{"formula": "BiBrCl6", "sg": "C2", "xc": "vdW-DF3-opt2", "density [g/cm³]": 3.37, "energy above competing phases [meV/atom]": 106}
{"formula": "Li2PtCl6", "sg": "P-31m", "case": "(0001) surface", "xc": "DD-RSH-CAM, with the vacuum from r²SCAN+rVV10", "ionisation energy by DD-RSH-CAM [eV]": 9.61, "electron affinity by DD-RSH-CAM [eV]": 4.54}
{"formula": "K2NiF4-type caesium tetrachlorocadmate", "sg": "I4/mmm", "case": "substitutional S on the Cl site", "xc": "the study of a defect (r²SCAN+rVV10, against HSE06's band edges)", "defect's formation energy in mid-gap, under the growth that favours it [eV]": 1.51}
{"formula": "rock-salt NbC", "sg": "Fm-3m", "case": "compare: mixture", "xc": "BEEF-vdW", "formation energy in BEEF-vdW [eV per atom]": -0.523, "spread of the formation energy over BEEF-vdW's ensemble [eV per atom]": 0.196, "spread of the energy above the mixture of its competing phases [meV per atom]": 32, "share of the ensemble in which it lies below the mixture of its competing phases [%]": 28, "experiment": "formation enthalpy -33.7 kcal/mol (B1, 298 K)"}
{"formula": "defect chalcopyrite Al2CdTe4", "sg": "I-4", "case": "H in an interstitial position", "xc": "r²SCAN, against HSE06's band edges", "defect's donor level, below the conduction-band bottom [eV]": 1.23, "interstitial hydrogen's acceptor level above the valence-band top [eV]": 1.29, "defect's deepest level, from the nearer band edge [eV]": 1.23}
{"formula": "Y2Ir2Cd", "sg": "Immm", "case": "(101) surface", "xc": "DFT (r2SCAN)", "surface energy [J/m2]": 1.38}
{"formula": "Tl2Cu2SiS4", "sg": "C2/c", "xc": "r²SCAN+rVV10", "volume [Å³/atom]": 23.4}
{"formula": "delafossite copper tantalum nitride (01-12) surface", "sg": "R-3m", "xc": "r²SCAN+rVV10", "ionization energy [eV]": 5.05}
{"formula": "AlBe4LiN4", "sg": "P2/m", "xc": "DFT (r2SCAN)", "formation energy [eV/atom]": -1.21}
{"formula": "MoLiNaO4", "sg": "P4_122", "xc": "DFT (r2SCAN)", "electronic permittivity by r2SCAN": 3.02}
{"formula": "Mg2CaF6", "sg": "Pnma", "xc": "hybrid DFT (HSE06)", "computed least direct gap [eV]": 9.52, "density [g/cm³]": 3.12}
{"formula": "100 nm of Ga-doped Ge (4×10²⁰ cm⁻³) on Sb-doped Ge (1×10¹⁶ cm⁻³) annealed at 780 °C for 6 s", "xc": "r²SCAN solubilities by mass action, with pair-diffusion equations", "active dopant at the surface [10¹⁹ cm⁻³]": 39.8}
{"formula": "CdTlNaF6", "sg": "I4mm", "xc": "DFT (r2SCAN)", "net magnetic moment [μB/atom]": 0.00}
{"formula": "Au2SrSi2", "sg": "I4/mmm", "xc": "DFT-PBE", "volume [Å³/atom]": 20.2, "experiment": "volume 19.36 Å³/atom (diffraction)"}
{"formula": "IrCoNa2S4 (100) surface", "sg": "C2/m", "case": "ISPIN = 1", "xc": "r²SCAN+rVV10", "remark": "may be polar", "surface energy [J/m2]": 1.39}
{"formula": "Hg2CrO5", "sg": "P-1", "xc": "DFT (r2SCAN)", "volume [Å³/atom]": 15.3}
{"formula": "Ca2AgSi", "sg": "C2/m", "case": "(100) surface", "xc": "DFT (r2SCAN)", "surface energy [J/m2]": 0.52}
{"formula": "GaInP2 on Si7Ge (ε = +1%) with cation-first stacking", "xc": "r²SCAN", "remark": "positive if it keeps its carrier in the second material", "valence band offset [eV]": 0.616, "conduction band offset [eV]": 0.286}
{"formula": "Ca3PN", "sg": "Pnma", "xc": "a learned potential, harmonic, on a structure that the potential relaxed and DFT didn't", "lowest optical phonon at Γ (negative if imaginary) by a learned potential [cm⁻¹]": 75, "highest phonon at Γ without the LO shift by a learned potential [cm⁻¹]": 508, "lowest phonon among the waves that double the cell (negative if imaginary) by a learned potential [cm⁻¹]": 59, "most imaginary phonon (negative, or 0 if there is none) by a learned potential [cm⁻¹]": 0, "top of the phonon spectrum by a learned potential [cm⁻¹]": 514, "mean phonon frequency by a learned potential [cm⁻¹]": 237}
{"formula": "ScZn2O2N (10-10) surface", "sg": "P-3m1", "xc": "HSE06, with the vacuum from r²SCAN+rVV10", "ionisation energy by HSE06 [eV]": 4.54, "electron affinity by HSE06 at the most stable face [eV]": 2.52}
{"formula": "Rh2LaSi2 (103) surface", "sg": "I4/mmm", "xc": "DFT (r2SCAN)", "surface energy [J/m2]": 1.39}
{"formula": "gallium(III) arsenate", "sg": "Cmmm", "xc": "DFT (r2SCAN)", "net magnetic moment [μB/atom]": 0.00}
{"formula": "GaP:Mg ([Mg] = 10^18.3 cm⁻³, growth temperature 900 °C, anion share 0.6)", "xc": "HSE (33% exact exchange) defect energies in mass action", "log10 of the holes per cm³": 18.19}
{"formula": "beryllium dihydroxide", "sg": "C2", "xc": "r²SCAN+rVV10", "formation energy [eV/atom]": -1.81, "experiment": "Be(OH)2 (beta, P212121): formation enthalpy -1.878 eV/atom (298 K)"}
{"formula": "PtHo (210) surface", "sg": "Pnma", "xc": "RPBE", "adsorption energy of N by RPBE [eV]": 0.04}
{"formula": "HfO2: monoclinic HfO2 with 1 N and 1 O added, in charge state −1, structure a1f91e", "xc": "DFT (r2SCAN)", "energy from the start [eV]": -2.39}
{"formula": "IrRhBa2Sb2", "sg": "P-4m2", "xc": "r²SCAN+rVV10", "volume [Å³/atom]": 27.4}
{"formula": "LaRbS2", "sg": "R-3m", "xc": "r²SCAN+rVV10", "density [g/cm³]": 3.95, "energy above competing phases [meV/atom]": -144, "cohesive energy [eV/atom]": 4.99}
{"formula": "YCs3F6", "sg": "Fm-3m", "xc": "DFT (r2SCAN)", "volume [Å³/atom]": 24.5, "experiment": "YCs3F6 (I4/mmm): volume 23.21 Å³/atom (diffraction)"}
{"formula": "BaZnBr4", "sg": "I41/a", "xc": "DFT (r2SCAN)", "volume [Å³/atom]": 32.9}
{"formula": "Nb3Rh", "sg": "Pm-3n", "case": "(100) surface", "xc": "DFT-PBE", "surface energy [J/m2]": 2.47}
{"formula": "LaTlSe2", "sg": "R-3m", "xc": "r²SCAN+rVV10", "volume [Å³/atom]": 31.8}